{"compound": "CaCo2SiSb", "space_group": "I4mm", "method": "DFT (PBEsol)", "atomic volume [Å3/atom]": 16.7}
{"compound": "H6 La1 Os1", "space_group": "R-3m, no. 166", "method": "hybrid DFT (HSE06)", "remark": "doubtful: it includes the strain energy of another functional's geometry", "E_f [eV per atom]": -0.33}
{"compound": "B2 Br1 I5", "space_group": "Pm, no. 6", "method": "r2SCAN+rVV10", "computed direct gap Eg,dir [eV]": 3.312}
{"compound": "W3Cu2Al3", "space_group": "P3m1", "method": "PET-OMat-S (machine-learned potential)", "remark": "without LO-TO splitting", "highest optical phonon frequency at Γ [cm^-1]": 353}
{"compound": "Mo3S3Se2Te", "space_group": "Cm", "method": "mTASK", "hole effective mass (harmonic mean over directions) [m_0]": 0.878}
{"compound": "Ga1 La1 Pd2", "space_group": "R-3m, no. 166", "method": "DFT (PBEsol)", "frequency of the lowest Γ-point optical mode (negative values denote imaginary frequencies) [cm^-1]": 89.20}
{"compound": "As1 B1 Ga1 Sb1", "space_group": "I212121, no. 24", "method": "DFT (LDA)", "E_f [eV per atom]": 0.10}
{"compound": "C1 Cr1 N2 Nb2", "space_group": "Immm, no. 71", "system": "+1.5% isotropic strain within the (010) plane", "method": "hybrid DFT (HSE06)", "N(E) within ~0.4 eV of EF [states/eV per atom]": 0.300, "largest on-site spin moment [μ_B]": 2.589, "average of the two in-plane principal stresses (tension taken as positive) [GPa]": 9.164}
{"compound": "F6 Mo1 Sr1", "space_group": "P312, no. 149", "method": "AM05", "frequency of the lowest Γ-point optical mode (negative values denote imaginary frequencies) [cm^-1]": 27.00}
{"compound": "Ag2 In2 S1 Se3", "space_group": "C2, no. 5", "method": "hybrid DFT (HSE06)", "computed bandgap energy [eV]": 1.09}
{"compound": "Cd4 O1 S3", "space_group": "P-43m, no. 215", "method": "DFT (r2SCAN)", "E_f [eV per atom]": -0.85}
{"compound": "BeAuVO4", "space_group": "I-4", "method": "hybrid DFT (HSE06)", "computed bandgap energy [eV]": 2.36}
{"compound": "cubic zinc telluride", "method": "DFT (PBEsol)", "atomic volume [Å3/atom]": 27.9, "expt.": "volume = 28.08 Å³/atom (diffraction)"}
{"compound": "BaPdLi2", "space_group": "R-3m", "system": "on the lattice of BaPdAg2", "method": "PET-MAD-S 1.6 (machine-learned potential)", "remark": "without LO-TO splitting", "highest optical phonon frequency at Γ [cm^-1]": 347}
{"compound": "Cd2 S3 Se3 Zn4", "space_group": "P3m1, no. 156", "system": "+0.5% isotropic strain within the (10-10) plane", "method": "hybrid DFT (HSE06)", "atomic volume [Å3/atom]": 23.4}
{"compound": "Al1 Cu1 In1 Li1 S2 Te2", "space_group": "P1, no. 1", "method": "AM05", "remark": "doubtful: it includes the strain energy of another functional's geometry", "E_f [eV per atom]": -0.58}
{"compound": "Pd3 Zr1", "space_group": "I4/mmm, no. 139", "method": "DFT (r2SCAN)", "ρ_calc [g/cc]": 10.58, "mean nearest-neighbour (NN) spacing [angstrom]": 2.826, "a-axis lattice constant [angstrom]": 3.996, "c lattice constant [angstrom]": 8.072, "⟨dNN⟩ (Zr site, 12-fold coordination) [angstrom]": 2.835}
{"compound": "Ag3 Cd2", "space_group": "Immm, no. 71", "system": "under uniaxial strain of -4.5% in the [001] direction", "method": "DFT (r2SCAN)", "maximum first-shell Cd–neighbour separation r_max [angstrom]": 2.995, "mean transverse normal strain [%]": 1.718}
{"compound": "In1 S1 Te1", "space_group": "Cmcm, no. 63", "system": "under an applied pressure of 1.5 GPa", "method": "PBEsol+D3(BJ)", "N(E) within ~0.2 eV of EF [states/eV per atom]": 0.221}
{"compound": "B2 Co2 Sc1", "space_group": "Fddd, no. 70", "method": "DFT (PBEsol)", "remark": "doubtful: it relaxed to a cell whose proportions differ from the given one's by over 8%", "E_f [eV per atom]": -0.53}
{"compound": "Pt4NbV3", "space_group": "I4/mmm", "method": "DFT (LDA)", "N(E) within ~0.2 eV of EF [states/eV per atom]": 0.696}
{"compound": "Sc3In2AlN6", "space_group": "Amm2", "method": "DFT (PBEsol)", "remark": "without LO-TO splitting", "highest optical phonon frequency at Γ [cm^-1]": 628}
{"compound": "Ba2CaCl6", "space_group": "P-62m", "method": "TASK", "hole effective mass (harmonic mean over directions) [m_0]": 1.414}
{"compound": "Ba2 Ca1 Mg6 Sb6", "space_group": "P-31m, no. 162", "method": "MS0", "average electron effective mass [m_0]": 0.33}
{"compound": "La1 P1 Pd1", "space_group": "P63/mmc, no. 194", "method": "hybrid DFT (HSE06)", "frequency of the lowest Γ-point optical mode (negative values denote imaginary frequencies) [cm^-1]": 75.88}
{"compound": "Ba2 In1 Mg3", "space_group": "R-3m, no. 166", "system": "with the lattice vectors of Ba2Mg3Al", "method": "hybrid DFT (HSE06)", "frequency of the lowest Γ-point optical mode (negative values denote imaginary frequencies) [cm^-1]": 79.78}
{"compound": "C1 O1 Ta2", "space_group": "P4/mmm, no. 123", "system": "with the lattice vectors of Zr2CO", "method": "r2SCAN+rVV10", "computed bandgap energy [eV]": 0.00}
{"compound": "O1 Y4", "space_group": "Pm-3m, no. 221", "method": "DFT (PBEsol)", "frequency of the lowest Γ-point optical mode (negative values denote imaginary frequencies) [cm^-1]": 145.9, "λep": 0.691, "electronic mean free path at T = 300 K [nm]": 2.482}
{"compound": "Ca1 Cu1 O2", "space_group": "P4/mmm, no. 123", "system": "+1.5% [110] uniaxial strain, lateral dimensions fixed", "method": "hybrid DFT (HSE06)", "remark": "without LO-TO splitting", "highest optical phonon frequency at Γ [cm^-1]": 571, "expt.": "Ca1 Cu1 O2 (infinite-layer, P4/mmm): highest zone-centre phonon = 573 cm⁻¹ (film, 300 K, infrared reflectivity)"}
{"compound": "Hg3 La4 Zn1", "space_group": "P4/mmm, no. 123", "system": "under an applied pressure of 8 GPa", "method": "hybrid DFT (HSE06)", "computed bandgap energy [eV]": 0.00}
{"compound": "Be1 S2 Se2 Zn3", "space_group": "Cmm2, no. 35", "method": "DFT (LDA)", "computed direct gap Eg,dir [eV]": 1.959}
{"compound": "Lu4 S4 Se1 Te1", "space_group": "C2/m, no. 12", "method": "DFT (PBEsol)", "remark": "doubtful", "hole effective mass (harmonic mean over directions) [m_0]": 0.324}